According to r2SCAN, SnS₂ (Fd-3m) has a density of 4.27 g/cm³, an energy above competing phases of -79 meV/atom and a cohesive energy of 3.54 eV/atom. As measured, SnS2 (P-3m1) has a cohesive energy of 3.49 eV per atom (heats of formation). As measured, SnS2 (hexagonal, P-3m1) has a density of 4.5 g/cm³.
At the r2SCAN+rVV10 level, the (100) face of Cs₂NbSeBr₅ (I4mm) shows an adsorption energy of whole H2 in the try's functional of -0.08 eV.
At the r2SCAN level, NaBiO₂ (C2/c) shows a volume of 15.5 Å³ per atom. Experiment gives NaBiO2 (C2/c) a volume of 15.60 Å³/atom (diffraction).
At the RPBE level, the (001) face of Tl₂BiTe₃ (Immm) shows a work function of 4.66 eV.
According to r2SCAN, the V_Ca (q = 0) defect in Ca₂Pd₂Bi (Immm) has a change of the net moment by a vacancy of 0.00 μB.
At the r2SCAN level, WRu₂Zn (Fm-3m) shows a bulk modulus of 282 GPa.
At the r2SCAN, against HSE06's band edges level, the Cᵢ defect in Cd₂GeAs₄ (Pnma) shows a defect's acceptor level, above the valence-band top of 0.33 eV and a defect's deepest level, from the nearer band edge of 0.33 eV.
At the r2SCAN level, chalcopyrite ZnSiP₂ (I-42d) shows a volume of 18.9 Å³ per atom.